rhombohedral Lu3Ir7B2 (R-3m) was studied in r²SCAN, where its mass density equals 17.10 g/cc, its decomposition energy (negative if stable) equals 40 meV atom⁻¹, its cohesive energy equals 7.06 eV/atom and its DOS at the Fermi level equals 0.81 per eV per atom. tetragonal CdScCrO4 (P-4m2) was studied in r²SCAN, where its ΔHf equals -2.6 eV/atom. Within r²SCAN+rVV10, LiCaAl3N4 (I41/a) is found to have a cell volume per atom of 11 A^3/atom. In experiments on it, the volume is 11.13 Å³/atom (293 K, diffraction). tetragonal BaBe2N2 (I4/mcm) was studied in r²SCAN, where its mass density equals 4.53 g/cc, its decomposition energy (negative if stable) equals -109 meV atom⁻¹ and its cohesive energy equals 4.99 eV/atom. Within r²SCAN+U+rVV10, monoclinic Bi2MnFeO6 (Pc) is found to have a ΔHf of -1.6 eV/atom. triclinic HgCoF5 (P-1) was studied in r²SCAN+rVV10, where its ΔHf equals -1.9 eV/atom. orthorhombic Cs2CdSn (Cmcm) was studied in r²SCAN with spin-orbit coupling, where its r2SCAN+SOC band gap equals 0.46 eV. Within r²SCANh, orthorhombic InAsO4 (Cmcm) is found to have a theoretical bandgap energy of 3.3 eV.